## K2TeOF4 (Cmcm), at 20 GPa
r2SCAN results
volume: 12.5 Å³/atom
experiment: K2TeOF4 (Cmcm) at ambient pressure: volume = 17.95 Å³/atom (diffraction)

## KH3F4 (R-3c), +4.5% uniaxial strain along [1-100]
PBE results
volume: 12.9 Å³/atom
experiment: unstrained KH3F4 (R-3c): volume = 11.86 Å³/atom (diffraction)

## tetragonal KScNb2O6 (P4/mmm, #123)
PBEsol results
volume: 12.7 Å³/atom

## trigonal ordered Mg0.25Cd0.75O (P3m1, #156), +0.5% uniaxial strain along [0001]
LDA results
volume: 14.7 Å³/atom

## Cu2O (Pn-3m)
PBEsol results
volume: 12.5 Å³/atom
experiment: volume = 12.97 Å³/atom (diffraction)

## tetragonal NaTi2CAs (P4mm, #99)
RPBE results
volume: 20.4 Å³/atom

## SiC (Cm), +1.6% uniaxial strain along [010]
GFN1-xTB (tight binding) results
volume: 11.7 Å³/atom
experiment: unstrained SiC (R3m): volume = 10.33 Å³/atom (diffraction)

## beta-InGaO3
SevenNet-0 (machine-learned potential) results
volume: 12.8 Å³/atom
experiment: InGaO3 (P63/mmc): volume = 11.42 Å³/atom (diffraction)

## hexagonal diamond Si (P63/mmc)
modified Tersoff (force field) results
volume: 20.1 Å³/atom
experiment: Si (Fd-3m): volume = 20.02 Å³/atom (diffraction)

## orthorhombic ordered In0.25Ga0.75P0.5As0.5 (Pmm2, #25)
MACE-MPA-0 (machine-learned potential) results
volume: 23.7 Å³/atom

## trigonal Cd2ZnSeTe2 (P3m1, #156), -0.75% biaxial strain in the (0001) plane
Stillinger-Weber (force field) results
volume: 29.6 Å³/atom

## monoclinic Zr2Ti2Hf3Si5 (C2, #5), at 4.5 GPa
PBEsol results
volume: 16.6 Å³/atom

## orthorhombic Ba2TiSnO6 (Pmm2, #25), -1.2% biaxial strain in the (100) plane
rigid-ion Morse (force field) results
remark: doubtful
volume: 13.3 Å³/atom

## tetragonal Li4AsH (I41/a, #88), -1.5% uniaxial strain along [001]
AM05 results
volume: 14.9 Å³/atom

## rhombohedral Li4AgInSn2 (R-3m, #166)
PBE results
volume: 18.6 Å³/atom

## wurtzite aluminium nitride (P63mc, #186)
PW91 results
volume: 10.6 Å³/atom
experiment: volume = 10.43 Å³/atom (diffraction)

## L21 LaCu2In, -1.5% uniaxial strain along [111]
PET-OMat-S (machine-learned potential) results
volume: 20.2 Å³/atom
experiment: unstrained LaCu2In (Fm-3m): volume = 20.14 Å³/atom (diffraction)

## WTi3Si4 (Pmm2), at 2 GPa
PBEsol results
volume: 14.3 Å³/atom

## SiMoN2 (P3m1)
PET-OMat-S (machine-learned potential) results
volume: 10.6 Å³/atom

## Ba2CuWO6 (Fm-3m)
PBEsol results
volume: 13.2 Å³/atom
experiment: Ba2CuWO6 (I4/m): volume = 13.37 Å³/atom (diffraction)

## A7 elemental antimony, -2.25% uniaxial strain along [1-100]
SevenNet-l3i5 (machine-learned potential) results
volume: 31.9 Å³/atom
experiment: unstrained Sb (R-3m): volume = 30.21 Å³/atom (299 K, diffraction)

## orthorhombic perovskite barium metatitanate, +4.5% uniaxial strain along [100]
rigid-ion Morse (force field) results
remark: doubtful
volume: 13.0 Å³/atom
experiment: unstrained BaTiO3 (Amm2): volume = 12.87 Å³/atom (diffraction)

## SnSi3C2Ge2 (Pm), +0.8% biaxial strain in the (010) plane
PBEsol results
volume: 16.6 Å³/atom

## monoclinic Ta4Ru2N3 (C2/m, #12)
MACE-MPA-0 (machine-learned potential) results
volume: 12.7 Å³/atom